Computed values

GaGe in P4/nmm was studied in r²SCAN (remark: doubtful: it includes the strain energy of another functional's geometry), where its formation energy equals 0.34 eV/atom.
HfNbN<sub>2</sub> in P6<sub>3</sub>/mmc, #194 was studied in PBEsol+SOC (remark: doubtful: it includes the strain energy of another functional's geometry), where its formation energy equals -1.53 eV/atom.
Sc3SnTe2 in Immm was studied in N12, where its formation energy equals -0.89 eV/atom.
Ba<sub>2</sub>Co<sub>3</sub>IrCu<sub>2</sub> in Pm, #6 was studied in SevenNet-l3i5 (machine-learned potential), where its formation energy equals 0.05 eV/atom.
BaRhPO<sub>6</sub> in P312, #149 was studied in GGA-PBEsol, where its formation energy equals -1.83 eV/atom.
Within HSE, LaO<sub>2</sub> in I4/mmm, #139 is found to have a formation energy of -2.27 eV/atom.
Within r²SCAN, AgCr2BiBr8 in I422 (remark: not the ground state) is found to have a formation energy of -0.87 eV/atom.
HfNiSi in I4/mmm was studied in MS2 (remark: doubtful: it includes the strain energy of another functional's geometry), where its formation energy equals -0.73 eV/atom.
Within LDA, HfAuZnIn in F-43m, #216 is found to have a formation energy of -0.25 eV/atom.
CdSnSTe in Pmm2, #25 was studied in MS0, where its formation energy equals -0.32 eV/atom.
Within LDA, Ba<sub>4</sub>OSe<sub>3</sub> in R-3m, #166 is found to have a formation energy of -2.21 eV/atom.
ZrRuNiMg in F-43m, #216 was studied in GGA-PBEsol, where its formation energy equals -0.32 eV/atom.
MoCu<sub>2</sub> in C2/c, #15 was studied in SOGGA, where its formation energy equals 0.30 eV/atom.
Within SOGGA, wurtzite ZnTe in P63mc is found to have a formation energy of -0.35 eV/atom. Experimentally, ZnTe (F-43m) has a formation enthalpy of -119.2 kJ/mol (experimental value from handbooks).
PbAg2BeSe4 in I-4 was studied in GGA-PBEsol, where its formation energy equals -0.25 eV/atom.
Ca<sub>3</sub>La<sub>3</sub>AsP<sub>2</sub>S<sub>3</sub> in Cm, #8 was studied in PET-MAD-S 1.6 (machine-learned potential), where its formation energy equals -2.08 eV/atom.
Within RPA@r²SCAN, MnZn<sub>3</sub>O<sub>4</sub> in P-43m, #215 is found to have a formation energy of -1.76 eV/atom.
Within r²SCAN+rVV10, Pb<sub>4</sub>HgS<sub>2</sub>Se<sub>3</sub> in R3m, #160 is found to have a formation energy of -0.39 eV/atom.
Within LDA, antiperovskite Mg<sub>3</sub>NAs in Pm-3m, #221 is found to have a formation energy of -0.89 eV/atom.
Ga3Al2AsSb4 in Imm2 was studied in HSE, where its formation energy equals -0.30 eV/atom.
Within r²SCAN+D3(BJ), TePBr in P3m1, #156 is found to have a formation energy of -0.15 eV/atom.
Within r²SCAN+rVV10, nickel ditelluride (NiTe<sub>2</sub>) in Pnnm, #58 is found to have a formation energy of -0.18 eV/atom. In experiments on NiTe2 (P-3m1), the formation enthalpy is -21 kcal/mol (298 K).
Within r²SCAN, TaSi<sub>3</sub>C<sub>4</sub> in P3m1, #156 is found to have a formation energy of -0.16 eV/atom.
NaAg2BiCl6 in R3 was studied in GGA-PBEsol, where its formation energy equals -0.96 eV/atom.